DFT results

L10 TiGa (P4/mmm)
functional: DFT (r2SCAN)
ΔEf: -0.53 eV per atom

Cu8Ga (I4/mmm)
functional: DFT-PBEsol
ΔEf: -0.05 eV per atom

VTaNb (P3m1)
functional: PET-OMat-S (machine-learned potential)
ΔEf: 0.06 eV per atom

Ru3P2 (P-3m1)
functional: DFT (r2SCAN)
ΔEf: -0.56 eV per atom

CaCuPN (P4/nmm)
functional: OFR2
ΔEf: -0.82 eV per atom

Mo3Mn3Ir3Si2Ge (Imm2)
functional: DFT-PBEsol
ΔEf: -0.33 eV per atom

AgAl7 (Cmmm)
functional: PET-MAD-S 1.6 (machine-learned potential)
ΔEf: 0.00 eV per atom

Cs2GaF5 (P4/mmm)
functional: PET-MAD-S 1.6 (machine-learned potential)
ΔEf: -3.07 eV per atom

SrC6 (R-3m)
functional: DFT (r2SCAN)
ΔEf: -0.18 eV per atom

ZrNb3N4 (I4/mmm)
functional: DFT-PBEsol
ΔEf: -1.35 eV per atom

V2Si (I4/mcm)
functional: DFT (r2SCAN)
ΔEf: -0.47 eV per atom

Mg3Y4Al (P4/mmm)
functional: MACE-MPA-0 (machine-learned potential)
ΔEf: -0.19 eV per atom

In2SeBr6 (I4/m)
functional: PET-OMat-S (machine-learned potential)
ΔEf: -0.54 eV per atom

AlB2-type NbB2 (P6/mmm)
functional: RPA@r2SCAN
ΔEf: -0.74 eV per atom
measured: formation enthalpy -255.9 kJ/mol (298 K, fluorine bomb calorimetry)

ordered Ta0.5Nb0.5 (Fd-3m)
functional: r2SCAN+rVV10
ΔEf: 0.00 eV per atom

BaNi2Cd (R-3m)
functional: rMS-RPBEl
ΔEf: 0.00 eV per atom

CaMgPd2Zn (I-4m2)
functional: DFT (LDA)
remark: doubtful: it includes the strain energy of another functional's geometry
ΔEf: -0.55 eV per atom

TaMoCo2 (Cmmm)
functional: hybrid DFT (HSE06)
remark: doubtful: it includes the strain energy of another functional's geometry
ΔEf: 0.34 eV per atom

Sc6As2PS3 (C2/m)
functional: DFT (LDA)
ΔEf: -1.85 eV per atom

RbMgZnBO3Br2 (R3)
functional: vdW-DF-cx
ΔEf: -2.17 eV per atom

ZrRuAuZn (Pmmm)
functional: SevenNet-l3i5 (machine-learned potential)
ΔEf: -0.36 eV per atom

MgHe2TiF6 (Fm-3m)
functional: r2SCAN+D3(BJ)
ΔEf: -3.00 eV per atom

Mg2SnO4 (P-3m1)
functional: AM05
remark: doubtful: it includes the strain energy of another functional's geometry
ΔEf: -2.04 eV per atom

In3Ga2P2As3 (R3m)
functional: MACE-MPA-0 (machine-learned potential)
ΔEf: -0.26 eV per atom